First-principles data

formula	space group	system	theory	remark	result	experiment
MnFe2Pt4Ni5	#25	-	PET-OMat-S (machine-learned potential)	-	isotropic shear modulus μ (Hill approximation) 94.82 GPa; Hill Young's modulus EH 241.3 GPa; ν (Hill average) 0.273; longitudinal sound velocity vl (polycrystalline) 4.748 km/s; speed of sound (shear waves, polycrystal) 2.655 km/s; elastic Debye temperature θD 376.6 K	-
RuNiAl2	#123	(001) in-plane biaxial strain of +3%	PBE	-	electronic DOS in a window of about ±0.2 eV centered on the Fermi energy 0.353 states/eV per atom; mean magnitude of the group velocity on the Fermi surface 5.285 10⁵ m/s; strain energy 21.68 meV atom⁻¹; mean in-plane stress σ∥ (positive = tensile) 9.030 GPa	-
ZrSiO4	#5	-	PBEsol	-	calculated Eg (direct) 4.656 eV	-
vacancy-ordered double perovskite Rb2TeCl6	-	(001) in-plane biaxial strain of -2.4%	PBE0@PBE	-	calculated E_gap 4.03 eV	unstrained Rb2TeCl6 (Fm-3m): optical gap 2.38 eV (300 K, diffuse reflectance)
TiSnS3Se	#156	-	MACE-MPA-0+D3(BJ) (machine-learned potential)	without LO-TO splitting	highest-frequency Γ mode without LO–TO splitting 354 cm⁻¹	-
LaMoGe3	#194	-	MACE-MPA-0 (machine-learned potential)	-	formation energy per atom -0.47 eV/atom	-
LaYAl2O6	#121	-	SCAN	doubtful: it includes the strain energy of another functional's geometry	formation energy per atom -3.71 eV/atom	-
α-PtO2	#186	under uniaxial strain of -3% in the [1-100] direction	GW (G0W0@PBEsol)	-	calculated E_gap 2.57 eV	PtO2 (P-3m1): band gap 1.8 eV (nanostructure, quoted from Jin et al.)
Sr2CoVO6	#123	-	LDA	-	magnetic moment per atom 0.18 μB/atom	-
InAlBi2	R3m	-	HSE06	-	calculated E_gap 0.00 eV	-
orthorhombic PbBr2	-	-	GLLB-SC	-	calculated E_gap 5.33 eV	optical gap 3.93 eV (8 K, two-photon excitation spectroscopy)
CuBiS2	Pnma	+1.5% uniaxial strain along [100]	PBE	-	calculated Eg (direct) 0.596 eV	unstrained CuBiS2 (Pnma): band gap 1.65 eV
HgZnS2	P3m1	+2% uniaxial strain along [11-20]	PBE	-	average strain perpendicular to the loading direction -0.623 %	-
AlBN2	#26	under uniaxial strain of +3% in the [100] direction	CHGNet 0.3.0+D3(BJ) (machine-learned potential)	-	strain energy 6.535 meV atom⁻¹; uniaxial stress (+ tensile, − compressive) 7.918 GPa	-
LiRh2As	#225	12 GPa	PBEsol	-	electronic DOS in a window of about ±0.2 eV centered on the Fermi energy 0.490 states/eV per atom; mean magnitude of the group velocity on the Fermi surface 3.186 10⁵ m/s	-
PbZnSeTe	#25	-	BLYP+D3	-	cell volume per atom 29.8 Å^3/atom	-
K6InAuS4	R-3	-	PBE	-	me* 1.58 m0	-
CaZrO2S	#123	-	PBE	-	bulk modulus 112 GPa	-
YScO3	P63/mmc	+0.8% uniaxial strain along [1-100]	MACE-MPA-0 (machine-learned potential)	-	strain energy 0.412 meV atom⁻¹; uniaxial stress (+ tensile, − compressive) 1.204 GPa	-
NbMoN2	#187	5 GPa	PBEsol	-	dilatation ΔV/V -1.363 %	-
cinnabar-type HgTe	P3121	-	PBEsol	-	cell volume per atom 27.2 Å^3/atom	HgTe (F-43m): volume 33.70 Å³/atom (diffraction)
HfTa5Ti4Si6	#38	-	r²SCAN	doubtful: it includes the strain energy of another functional's geometry	formation energy per atom -0.71 eV/atom	-
Zr4CoAg	#97	-	rev-vdW-DF2	-	electronic DOS in a window of about ±0.2 eV centered on the Fermi energy 1.293 states/eV per atom	-
SnSi2CGe2	#156	5 GPa	PBEsol	-	calculated E_gap 0.00 eV	-
zinc-blende ZnTe	-	-	PW91	-	isotropic shear modulus μ (Hill approximation) 23.39 GPa; Hill Young's modulus EH 60.57 GPa; elastic constant C44 31.19 GPa; speed of sound (shear waves, polycrystal) 2.100 km/s; elastic Debye temperature θD 224.1 K	shear modulus 23 GPa (polycrystal, 298 K), Young's modulus 60 GPa (polycrystal, 298 K), C44 31.2 GPa (cubic), Debye temperature 225 K (from low-temperature elastic constants, on a single crystal)
SiS2	#180	-	r²SCAN	-	hole effective mass mh* harmonically averaged over directions 0.960 m0	-
KBiSn2O6	#38	under uniaxial strain of +2% in the [010] direction	HSE06@PBE	-	calculated Eg (direct) 3.292 eV	-
In2TeP	Imma	at 8 GPa	r²SCAN+D3(BJ)	-	unit-cell parameter a 6.770 Å; lattice parameter b 6.932 Å; c 7.760 Å; density 7.081 g cm⁻³; average nearest-neighbor distance 2.709 Å; shortest P–neighbor distance in the first coordination shell 2.652 Å	-
BiNbCl8	C2/m	on the lattice of BiNbBr8	HSE03	-	calculated Eg (direct) 1.132 eV	-
La2Ag2ZnSn	#7	-	PBEsol	-	⟨d⟩ from the Ag site to its 3 NNs 2.727 Å	-
Sn2WMoSe8	Imm2	-2.4% uniaxial strain along [001]	r²SCAN+rVV10	-	unit-cell parameter a 3.558 Å; lattice parameter b 25.87 Å; c 5.978 Å; density 6.934 g cm⁻³; average nearest-neighbor distance 2.613 Å; shortest Mo–neighbor distance in the first coordination shell 2.574 Å	-
YSc2N3	#164	-	SevenNet-l3i5 (machine-learned potential)	-	cell volume per atom 12.6 Å^3/atom	-